Calculated properties

| Compound | Symmetry | Case | experiment | Method | Atomic volume [Å3/atom] |
|---|---|---|---|---|---|
| VAs2 (vanadium arsenide) | P6_222, No. 180 | - | - | MACE-MPA-0 (machine-learned potential) | 15.1 |
| Zr3Si3N8 | C2, No. 5 | - | - | DFT-PBE | 12.1 |
| ordered MoSe1.5Te0.5 | P3m1, No. 156 | - | - | PBE+D3(BJ) | 20.8 |
| KLaTi2O6 | Amm2 | - | - | DFT-PBE | 12.3 |
| NaBiTe2 (sodium bismuth telluride) | R3m, No. 160 | - | - | DFT-PBEsol | 39.9 |
| Ti4C3N | Pm-3m, No. 221 | (001) plane strained biaxially by -1.6% | - | PET-MAD-S 1.6 (machine-learned potential) | 9.8 |
| Sr3Fe2O5 | Immm | -0.5% biaxial strain in the (001) plane | - | DFT-PBEsol | 13.3 |
| GaAl2As3 (gallium aluminum arsenide) | Cmcm, No. 63 | pressure: 8 GPa | - | DFT-PBE | 20.5 |
| TiSiC2 | P6_3mc, No. 186 | under uniaxial strain of +3% in the [0001] direction | - | PET-OMat-S (machine-learned potential) | 12.1 |
| NiSe (nickel selenide) | Fm-3m, No. 225 | - | NiSe (P63/mmc): volume 15.55 Å³/atom (diffraction) | DFT-PBEsol | 14.7 |
| InAlO3 (indium aluminum oxide) | R3c, No. 161 | (10-10) plane strained biaxially by +1% | - | DFT (LDA) | 10.1 |
| FeCoB (iron cobalt boride) | Cm, No. 8 | under uniaxial strain of +0.8% in the [010] direction | - | DFT-PBEsol | 8.6 |
| MgZnCd2O4 (magnesium zinc cadmium oxide) | Cmc2_1, No. 36 | (010) plane strained biaxially by -3.6% | - | DFT-r2SCAN | 13.6 |
| Pd2Au3Ag | C2/m | +0.5% biaxial strain in the (001) plane | - | vdW-DF2 | 19.6 |
| Au | - | - | volume 16.96 Å³/atom (diffraction) | DFT-PBE | 18.2 |
| HfTi3Si3Ge | Pm, No. 6 | (010) plane strained biaxially by +2.4% | - | DFT-PBE | 16.3 |
| CuAuZn2Ge2 (copper gold zinc germanide) | R3m, No. 160 | - | - | DFT-PBE | 18.0 |
| ordered Bi2S1.5Te1.5 | C2/m, No. 12 | - | - | rVV10 | 32.3 |
| Sc4YAl2N7 (scandium yttrium aluminum nitride) | R3m, No. 160 | - | - | PET-OMat-S+D3(BJ) (machine-learned potential) | 10.8 |
| KNaGa2O4 (potassium sodium gallium oxide) | P-1, No. 2 | - | - | DFT-PBEsol | 11.4 |
| Gd2O2Te | I4/mmm | - | volume 19.67 Å³/atom (diffraction) | PET-OMat-S (machine-learned potential) | 20.0 |
| Ni2HgSe3 (nickel mercury selenide) | P-3m1, No. 164 | - | - | PET-OMat-S (machine-learned potential) | 19.8 |
| BaPbZrNbO6 | P42/mmc | - | - | MACE-MPA-0 (machine-learned potential) | 14.7 |
| HfTa2NbO8 (hafnium tantalum niobium oxide) | Imm2, No. 44 | - | - | MACE-MPA-0 (machine-learned potential) | 12.3 |
| rock-salt SnTe | - | under uniaxial strain of +0.8% in the [110] direction | unstrained SnTe (Fm-3m): volume 31.55 Å³/atom (diffraction) | DFT-r2SCAN | 32.5 |
| corundum-type In2O3 | R-3c | - | volume 12.61 Å³/atom (diffraction) | DFT-PBE | 13.2 |
| K2InGaSe4 (potassium indium gallium selenide) | I-42m, No. 121 | - | - | DFT (LDA) | 25.4 |
| CdP4 | P21/c | - | volume 20.67 Å³/atom (diffraction) | DFT-r2SCAN | 20.7 |
| Pb2CrReO6 (lead chromium rhenium oxide) | Fm-3m, No. 225 | - | - | SevenNet-l3i5 (machine-learned potential) | 12.7 |
| Mn2Fe3PtNi4 | P4mm | - | - | DFT-PBE | 12.3 |
| Al2NP | P3m1, No. 156 | (0001) plane strained biaxially by -1% | - | PET-OMat-S (machine-learned potential) | 15.0 |
| corundum V2O3 | - | - | volume 9.91 Å³/atom (diffraction) | DFT-PBEsol | 9.4 |